Co3ZnN in Pm-3m; PET-OMat-S (machine-learned potential); bulk elastic modulus 189 GPa
B2 RuAl in Pm3̄m, No. 221; DFT-PBE; bulk elastic modulus 202 GPa; vs experimental value: bulk modulus = 208 GPa (polycrystal, experimental column of Table 8)